DFT results

[DFT-PBEsol] TaVAl₆ (space group Cmmm), under biaxial strain of +1% in the (010) plane: mean atomic volume = 15.4 A^3/atom
[PET-MAD-S 1.6 (machine-learned potential)] RhCu₇ (space group Fm3̄m), under biaxial strain of -2% in the (001) plane: mean atomic volume = 11.7 A^3/atom
[HSE06+D3] C₁₂H₁₈Cd₂Cl₄N₆Se₂ (space group P1̄): mean atomic volume = 12.5 A^3/atom
[PET-OMat-S (machine-learned potential)] CrCo₂Ge Heusler alloy, under biaxial strain of -3% in the (110) plane: mean atomic volume = 11.4 A^3/atom
[SevenNet-l3i5 (machine-learned potential)] V3B2 (space group P4/mbm), -1.6% biaxial strain in the (001) plane: mean atomic volume = 9.8 A^3/atom [experiment: unstrained V3B2 (P4/mbm): volume 10.02 Å³/atom (diffraction)]
[PET-OMat-S (machine-learned potential)] Pd4AgAu2 (space group C2), C2 order: mean atomic volume = 16.3 A^3/atom
[DFT-r2SCAN] ordered CdSe₀.₂₅Te₀.₇₅ (space group P3m1): mean atomic volume = 33.7 A^3/atom
[mBEEF] Ag₃In (space group I4/mmm), -1.6% uniaxial strain parallel to [001]: mean atomic volume = 18.3 A^3/atom [experiment: unstrained Ag3In (Pm-3m): volume 17.79 Å³/atom (diffraction)]
[PET-OMAD-S (machine-learned potential)] Ga (space group Pa3̄): mean atomic volume = 18.1 A^3/atom [experiment: Ga (Cmcm): volume 18.63 Å³/atom (220 K, diffraction)]
[DFT-PBEsol] PtAgCu₂ (space group P2/m): mean atomic volume = 13.8 A^3/atom
[DFT-r2SCAN] V₂PdAuS₄ (space group P312): mean atomic volume = 16.3 A^3/atom
[DFT-PBEsol] RhIn₂ (space group I4/mcm): mean atomic volume = 19.5 A^3/atom
[DFT-PBEsol] La₂Ir₃RhGe₄ (space group P4̄m2), P = 10 GPa: mean atomic volume = 17.4 A^3/atom
[mBEEF] ZrIr₂Co (space group P4/mmm): mean atomic volume = 14.2 A^3/atom
[DFT-r2SCAN] FeAl₄ (space group I4/m): mean atomic volume = 13.8 A^3/atom
[PET-OMAD-S (machine-learned potential)] CsCl-type IrAl, +1.5% uniaxial strain parallel to [001]: mean atomic volume = 13.4 A^3/atom
[PET-OMat-S (machine-learned potential)] ScV2B6 (space group P6/mmm), P6/mmm order with 50% unlike pairs: mean atomic volume = 8.5 A^3/atom
[PET-OMat-S (machine-learned potential)] Pt₆AgAu (space group P4/mmm), under biaxial strain of +3% in the (001) plane: mean atomic volume = 16.2 A^3/atom
[EAM (force field)] CoPd₃Pt₃ (space group R3m): mean atomic volume = 14.2 A^3/atom
[PET-OMAD-S (machine-learned potential)] Al₃N₂As (space group I4̄m2): mean atomic volume = 13.7 A^3/atom
[r²SCAN+SOC] V₃Al (space group Pm3̄n): mean atomic volume = 13.7 A^3/atom
[vdW-DF2] ordered Si₀.₅Ge₀.₅O₂ (space group I4̄): mean atomic volume = 15.9 A^3/atom
[DFT-r2SCAN] Ti3MnPt12 (space group Im-3m): mean atomic volume = 15.0 A^3/atom
[rev-vdW-DF2] B2 PdAl (space group Pm3̄m), -1% uniaxial strain parallel to [111]: mean atomic volume = 14.3 A^3/atom